Calculated properties

Crystal & Space group & System & measured & Functional & Remark & Result \\
\hline
In2BSb3 & Imm2 & +1.2% uniaxial strain along [001] & - & PBE+D3(BJ) & - & atomic volume 28.6 Å3/atom \\
GeS$_2$SeSnTe & - & 2D form, uniaxial strain of +1% in the sheet plane, transverse to the shortest primitive vector & - & GGA-PBE & - & WF 5.23 eV \\
full-Heusler Co$_2$MnSi & - & - & saturation moment per atom = 1.25 μB (Heusler L2_1, low temperature magnetometry) & r²SCAN & - & net magnetic moment μ 1.25 μB/atom \\
Fe2Co3Pd3 & P-4m2 & - & - & EAM (force field) & - & atomic volume 12.8 Å3/atom \\
GdAlO3 & R-3c & - & GdAlO3 (perovskite, Pnma): density = 7.44 g/cm³ & GGA-PBE & - & lattice parameter a 5.337 Å; cell parameter along the c axis 12.85 Å; theoretical density 7.298 g/cm3; mean nearest-neighbour (NN) spacing 1.990 Å; min. O–1NN distance 1.911 Å; maximum first-shell bond length around oxygen 1.911 Å \\
Al$_2$BaHfO$_6$ & #123 & - & - & MACE-MPA-0 (machine-learned potential) & - & elastic modulus C$_{44}$ 94.06 GPa; ν (Hill average) 0.286; longitudinal wave velocity of the polycrystalline aggregate 6.482 km s⁻¹; transverse sound velocity v$_t$ of the polycrystalline aggregate 3.549 km s⁻¹; θ$_D$ from elastic constants 532.3 K \\
CdMg$_2$O$_4$Zn & #6 & - & - & mBJ & - & CBM effective mass 0.40 m₀ \\
Al$_3$As$_2$P & #44 & - & - & HSE06+D4 & - & computed band-gap energy 2.10 eV \\
Bi$_2$I$_3$P$_3$Sb$_2$ & #8 & -1% isotropic strain within the (001) plane & - & PBE+D3(BJ) & - & DOS within ~0.2 eV of E$_F$ 0.311 states/eV per atom; E$_{strain}$ 0.969 meV/atom; average in-plane normal stress (+ tensile, − compressive) -0.548 GPa \\
Ge2N2O & Cmc21 & - & - & GGA-PBE & - & computed minimum direct band gap 2.710 eV \\
C15 Ir$_2$Sc & #227 & +1.6% (110) biaxial strain, out-of-plane dimension fixed & - & GGA-PBE & - & mean nearest-neighbour (NN) spacing 2.783 Å; min. Ir–1NN distance 2.618 Å; maximum first-shell bond length around iridium 2.660 Å \\
Ge$_5$N$_8$Si & #216 & -2% isotropic strain within the (001) plane & - & GGA-PBE & doubtful & orientationally averaged effective hole mass (harmonic average) 0.695 m₀; E$_{strain}$ 10.97 meV/atom \\
InGaSSe & - & sheet, -0.75% biaxial strain in its plane & - & GGA-PBEsol & without LO-TO splitting & ω$_{max}$(Γ) 315 1/cm \\
O$_6$Sb$_2$W & #41 & - & O6Sb2W (P-1): band gap = 2.42 eV (nanostructure, UV-vis absorption edge of a suspension) & r2SCAN+rVV10 & - & computed band-gap energy 1.30 eV \\
GaAlNP & Pmm2 & +2% biaxial strain in the (001) plane, other dimensions held & - & GGA-PBEsol & - & mean nearest-neighbour (NN) spacing 2.092 Å; min. Ga–1NN distance 2.097 Å; maximum first-shell bond length around gallium 2.295 Å \\
GeSiSn$_2$ & #156 & - & - & GGA-PBE & - & atomic volume 28.8 Å3/atom \\
S$_5$Se$_3$W$_4$ & #8 & uniaxial [001] strain of +1%, laterally clamped & - & PBE+D3(BJ) & doubtful & CBM effective mass 0.44 m₀ \\
In6TeO12 & R-3 & - & - & SCAN & - & CBM effective mass 0.20 m₀ \\
ReSSe & - & 2D form, using the WSSe cell parameters & - & r²SCAN & - & DOS within ~0.2 eV of E$_F$ 1.302 states/eV per atom \\
NbO$_6$Sr$_2$Ti & #123 & uniaxially strained by -1.6% along [001] & - & r²SCAN & - & DOS within ~0.2 eV of E$_F$ 0.197 states/eV per atom \\
ordered Hg$_{0.5}$Zn$_{0.5}$Se$_{0.25}$S$_{0.25}$Te$_{0.5}$ & P3m1, No. 156 & - & - & GGA-PBEsol & - & lattice parameter a 4.268 Å; cell parameter along the c axis 13.95 Å; theoretical density 6.778 g/cm3; mean nearest-neighbour (NN) spacing 2.501 Å; min. Se–1NN distance 2.436 Å; maximum first-shell bond length around selenium 2.658 Å \\
GeNbO$_8$SiY & #119 & - & - & LDA & - & elastic modulus C$_{13}$ 145.1 GPa; elastic modulus C$_{33}$ 450.5 GPa; elastic modulus C$_{44}$ 89.63 GPa; ν (Hill average) 0.314; longitudinal wave velocity of the polycrystalline aggregate 8.182 km s⁻¹; transverse sound velocity v$_t$ of the polycrystalline aggregate 4.260 km s⁻¹ \\
PbSeTe$_5$Zn$_5$ & #156 & - & - & GGA-PBE & doubtful: the gap is so narrow that the bands may be inverted & CBM effective mass 0.18 m₀ \\
CaCl$_2$ (calcium chloride) & #225 & - & CaCl2 (Pnnm): volume = 28.09 Å³/atom (diffraction) & GGA-PBE & - & atomic volume 25.6 Å3/atom \\
MgSe$_3$Ti & #8 & - & - & LDA & - & heat of formation -1.03 eV per atom \\
diamond (carbon) & - & - & highest zone-centre phonon = 1332 cm⁻¹ (diamond, single crystal, T2g, Raman) & TPSS & without LO-TO splitting & ω$_{max}$(Γ) 1293 1/cm \\
K$_6$MnTe$_4$ & #186 & magnetic moments reversed on every other (0001) plane & - & GGA-PBE & - & computed minimum direct band gap 1.620 eV \\
buetschliite (C$_2$CaK$_2$O$_6$) & - & uniaxially strained by +4.5% along [1$\bar{1}$00] & unstrained C2CaK2O6 (R-3m): volume = 13.80 Å³/atom (diffraction) & PBEsol+D3 & - & atomic volume 13.5 Å3/atom \\
NbSSe & - & sheet, +0.5% biaxial strain in its plane & - & GFN1-xTB (tight binding) & - & DOS within ~0.2 eV of E$_F$ 1.544 states/eV per atom; E$_{strain}$ 0.502 meV/atom; mean in-plane 2D stress (positive = tensile) 0.356 N/m \\
ZrSiS (zirconium silicon sulfide) & #129 & uniaxially strained by -0.8% along [100] & unstrained ZrSiS (tetragonal PbFCl-type, P4/nmm): highest zone-centre phonon = 347 cm⁻¹ (single crystal, 300 K, Raman spectroscopy) & PET-MAD-S 1.6 (machine-learned potential) & without LO-TO splitting & ω$_{max}$(Γ) 330 1/cm \\
CoMo$_2$Pt & #156 & - & - & MACE-MPA-0 (machine-learned potential) & - & heat of formation 0.07 eV per atom \\
MoN$_4$TiZr$_2$ & #119 & - & - & r²SCAN & - & DOS within ~0.2 eV of E$_F$ 0.552 states/eV per atom \\